crystal & space group & system & theory & remark & result & lab value \\
\hline
rock-salt lanthanum monotelluride & - & - & LDA & - & density of states within about 0.2 eV of the Fermi energy 0.571 states/eV per atom; avg. Fermi velocity v$_{F}$ 8.259 10⁵ m/s & - \\
Zr2TiPtSi4 & Pm & -3% biaxial strain in the (001) plane, other dimensions held & PBEsol & doubtful: the average over energy may be far from the value at the Fermi level itself, and can even change the other way & density of states within about 0.2 eV of the Fermi energy 0.498 states/eV per atom & - \\
PtSn4 & Ccce & -1.5% biaxial strain in the (001) plane & AM05 & - & density of states within about 0.2 eV of the Fermi energy 0.285 states/eV per atom; strain-induced change in total energy 5.182 meV per atom; mean in-plane stress σ$_{∥}$ (positive = tensile) -2.477 GPa & - \\
Ni$_{3}$Sn & R$\bar{3}$m & - & PBEsol & - & density of states within about 0.2 eV of the Fermi energy 1.451 states/eV per atom; avg. Fermi velocity v$_{F}$ 1.767 10⁵ m/s; spin polarisation near the Fermi level -59.39 %; maximum atom-resolved spin moment 0.635 μB & - \\
Bi$_{2}$RuAlO$_{6}$ & P4/mmm & - & BLYP & - & density of states within about 0.2 eV of the Fermi energy 0.327 states/eV per atom; spin polarisation near the Fermi level -21.20 %; maximum atom-resolved spin moment 0.582 μB & - \\
Ti & Im-3m & - & PBE & - & density of states within about 0.2 eV of the Fermi energy 2.150 states/eV per atom; avg. Fermi velocity v$_{F}$ 3.117 10⁵ m/s & - \\
NaAlPb & P4/nmm & - & PW91 & doubtful & density of states within about 0.2 eV of the Fermi energy 0.202 states/eV per atom & - \\
Ti$_{2}$Nb$_{2}$MoN$_{5}$ & Cm & - & PBEsol & - & density of states within about 0.2 eV of the Fermi energy 0.420 states/eV per atom & - \\
Zr$_{2}$PbO$_{3}$ & P$\bar{6}$m2 & 3 GPa & PBEsol & - & density of states within about 0.2 eV of the Fermi energy 0.508 states/eV per atom & - \\
lanthanum hexaboride (LaB$_{6}$) & Pm$\bar{3}$m & +3% (001) biaxial strain, out-of-plane dimension fixed & PBE & - & density of states within about 0.2 eV of the Fermi energy 0.137 states/eV per atom & - \\
α-diplatinum silicide & - & uniaxially strained by +1.5% along [001] & LDA & - & density of states within about 0.2 eV of the Fermi energy 0.237 states/eV per atom; avg. Fermi velocity v$_{F}$ 11.11 10⁵ m/s; strain-induced change in total energy 1.778 meV per atom; σ (uniaxial, tension positive) 2.705 GPa & - \\
WReSe$_{4}$ & - & sheet & LDA & - & density of states within about 0.2 eV of the Fermi energy 0.374 states/eV per atom & - \\
half-Heusler MnCoSb & - & - & LDA & doubtful & density of states within about 0.2 eV of the Fermi energy 1.263 states/eV per atom; spin polarisation near the Fermi level -46.63 % & - \\
EuGe2-type calcium disilicide & - & - & WC & - & density of states within about 0.2 eV of the Fermi energy 0.197 states/eV per atom; avg. Fermi velocity v$_{F}$ 6.586 10⁵ m/s & - \\
Hf2ZrTiN4 & Cmmm & - & PW91 & - & density of states within about 0.2 eV of the Fermi energy 0.354 states/eV per atom & - \\
NbTaSi & Ima2 & - & r2SCAN & - & density of states within about 0.2 eV of the Fermi energy 0.570 states/eV per atom & - \\
ordered Sn$_{0.5}$Ge$_{0.5}$ & R$\bar{3}$m & - & PBE & - & density of states within about 0.2 eV of the Fermi energy 0.191 states/eV per atom & - \\
ordered Hf$_{0.5}$Ti$_{0.5}$IrSi$_{2}$ & Pm & 6 GPa & LAK & - & density of states within about 0.2 eV of the Fermi energy 0.473 states/eV per atom & - \\
Au$_{2}$Cu & P6$_{3}$/mmc & - & WC & - & density of states within about 0.2 eV of the Fermi energy 0.291 states/eV per atom & - \\
TaWO$_{4}$ & Cmmm & - & LDA & - & density of states within about 0.2 eV of the Fermi energy 0.440 states/eV per atom & - \\
TiTaMo & Imma & under +3.6% shear between [100] and [001] & PBEsol & - & density of states within about 0.2 eV of the Fermi energy 0.841 states/eV per atom; strain-induced change in total energy 3.254 meV per atom; shear stress 1.771 GPa & - \\
Al2TeS & Fmmm & at 2 GPa & rev-vdW-DF2 & - & density of states within about 0.2 eV of the Fermi energy 0.112 states/eV per atom & - \\
GeSiC & P3m1 & - & WC & - & density of states within about 0.2 eV of the Fermi energy 0.173 states/eV per atom & - \\
titanium aluminide (TiAl) & Cmcm & - & PBE & - & density of states within about 0.2 eV of the Fermi energy 0.790 states/eV per atom; avg. Fermi velocity v$_{F}$ 3.257 10⁵ m/s & - \\
AgCo2Al6 & P4/mmm & at 4 GPa & PBE & - & density of states within about 0.2 eV of the Fermi energy 0.608 states/eV per atom & - \\
hcp Ni & P63/mmc & - & r2SCAN & - & density of states within about 0.2 eV of the Fermi energy 1.918 states/eV per atom; spin polarisation near the Fermi level -85.71 %; maximum atom-resolved spin moment 0.797 μB & Ni (Fm-3m): ordered moment = 0.62 μB (for Ni, neutron scattering) \\
MoRu & P$\bar{6}$m2 & - & PW91 & - & density of states within about 0.2 eV of the Fermi energy 0.935 states/eV per atom; avg. Fermi velocity v$_{F}$ 4.946 10⁵ m/s & - \\
ordered W$_{0.5}$Mo$_{0.5}$ & Cmme & +1.5% (001) biaxial strain, out-of-plane dimension fixed & PW91 & - & density of states within about 0.2 eV of the Fermi energy 0.566 states/eV per atom; avg. Fermi velocity v$_{F}$ 7.218 10⁵ m/s & - \\
Ti$_{2}$Ta$_{2}$NbNi$_{5}$ & P4/mmm & cell parameters taken from Ti$_{2}$Ta$_{2}$NbRu$_{5}$ & PBE & - & density of states within about 0.2 eV of the Fermi energy 1.458 states/eV per atom & - \\
FeCoB$_{2}$ & P2$_{1}$/m & - & PBE & - & density of states within about 0.2 eV of the Fermi energy 0.647 states/eV per atom; spin polarisation near the Fermi level -67.67 %; maximum atom-resolved spin moment 1.045 μB & - \\
ZnSbAsO & P4/nmm & at 3 GPa & PBEsol & - & density of states within about 0.2 eV of the Fermi energy 0.132 states/eV per atom & - \\
Sb$_{2}$AlP$_{3}$ & P$\bar{6}$m2 & - & PBE & - & density of states within about 0.2 eV of the Fermi energy 0.322 states/eV per atom & - \\